DFT results

With LDA, we obtain for LiSr<sub>4</sub>B<sub>3</sub>N<sub>6</sub> (Im-3m) (fixed LiCa<sub>4</sub>B<sub>3</sub>N<sub>6</sub> cell) a calculated band gap of 2.5 eV.
With r²SCAN+rVV10, we obtain for SnCdSeTe (Pmc2<sub>1</sub>) (fixed SnGeSeTe cell) a mean density of states in a window of roughly ±0.2 eV centred on E<sub>F</sub> of 0.126 states/eV per atom.
With HSE06, we obtain for FrKBr<sub>2</sub> (R-3m) (fixed FrKCl<sub>2</sub> cell) a calculated band gap of 5.4 eV.
With r2SCAN, we obtain for FeCuN (P4/nmm) (external pressure of 4 GPa) (remark: without LO-TO splitting) a top zone-centre optical mode of 546 1/cm.
With GFN1-xTB (tight binding), we obtain for In<sub>3</sub>P<sub>2</sub>As (P6<sub>3</sub>mc) an average volume per atom of 27 A^3/atom.
Calculations on RbLiMg<sub>3</sub>O<sub>4</sub> (Cm) with HSE06 yield an average volume per atom of 13 A^3/atom.
Calculations on WAu<sub>5</sub> (Cmmm) with r2SCAN yield an E<sub>form</sub> of 0.4 eV atom⁻¹.
With PBEsol, we obtain for CsK<sub>2</sub>Br<sub>3</sub> (Immm) (external pressure of 4 GPa) a lowest zone-centre optic mode frequency (negative when imaginary) of 29.57 1/cm, a relative permittivity ε<sub>r</sub> (electronic contribution, averaged over directions) of 2.922 and a polarization-averaged long-wavelength refractive index of 1.709.
Calculations on ZrSHCl (R3m) with LDA yield an average volume per atom of 16 A^3/atom.
Calculations on cubic mercury telluride (F-43m) ((001) in-plane biaxial strain of -4.5%) with r²SCAN+SOC yield an average volume per atom of 34 A^3/atom. In the lab, unstrained HgTe (F-43m) shows a volume of 33.70 Å³/atom (diffraction).
With DSH, we obtain for Cd<sub>2</sub>HgSeTe<sub>2</sub> (Cm) a calculated smallest direct gap of 1.037 eV.
Calculations on Mg<sub>3</sub>FeO<sub>4</sub> (Pm-3m) with r²SCAN+rVV10 (remark: not the ground state) yield an average volume per atom of 9 A^3/atom.
With HSE06, we obtain for AgPS<sub>3</sub> (Immm) a calculated smallest direct gap of 2.269 eV.
With PET-MAD-S 1.6 (machine-learned potential), we obtain for Ti4Al3 (P6/mmm) (remark: without LO-TO splitting) a top zone-centre optical mode of 489 1/cm.
Calculations on Ir<sub>2</sub>Si<sub>3</sub> (P-3m1) (fixed Co<sub>2</sub>Si<sub>3</sub> cell) with LDA yield a mean density of states in a window of roughly ±0.2 eV centred on E<sub>F</sub> of 0.186 states/eV per atom.
With r2SCAN, we obtain for Be<sub>2</sub>Zn<sub>4</sub>Se<sub>4</sub>STe (P1) an average volume per atom of 21 A^3/atom.